First-principles data

r²SCAN run on Ti5Co2CuC5 (P4/mmm) finished: largest atomic moment = 1.75 μB, magnetisation = 0.00 T, size of the spin polarisation at Fermi level = 0.00 %, lead of parallel spins over the best other order = -12.4 meV per magnetic atom
r²SCAN run on Cr5Ge (C2/c) finished: largest atomic moment = 2.79 μB, magnetisation = 0.00 T, size of the spin polarisation at Fermi level = 0.00 %
GGA-PBEsol run on NaSr11Ti8V4N24 (P4mm) (remark: the magnetic order is undecided) finished: largest atomic moment = 0.25 μB, magnetisation = 0.00 T, size of the spin polarisation at Fermi level = 0.00 %, lead of parallel spins over the best other order = -4 meV per magnetic atom
r²SCAN run on Li2Fe3N3 (Cm) finished: largest atomic moment = 3.14 μB, lead of parallel spins over the best other order = -331.1 meV per magnetic atom
r2SCAN+U run on LiNbO3-type gallium ferrite (R3c) finished: largest atomic moment = 3.93 μB, magnetisation = 0.00 T, lead of parallel spins over the best other order = -148.2 meV per magnetic atom [lab value: FeGaO3 (Pc2_1n, Pna21): ordered moment 4.5 μB (for Fe, Fe2 site); FeGaO3 (orthorhombic Pc2_1n, Pna21): saturation moment per atom 0.09 μB (ceramic, 5 K, vibrating sample magnetometry)]
r2SCAN+U+rVV10 run on Cr3Si4O12 (P1) (remark: the magnetic order is undecided) finished: largest atomic moment = 3.03 μB, magnetisation = 0.10 T, lead of parallel spins over the best other order = -46 meV per magnetic atom
HSE run on NbV3O4 (P4mm) finished: largest atomic moment = 2.14 μB, magnetisation = 0.00 T
r2SCAN+U run on CuPdO2 (I4_1/amd) finished: largest atomic moment = 0.63 μB, magnetisation = 0.00 T, lead of parallel spins over the best other order = -25.7 meV per magnetic atom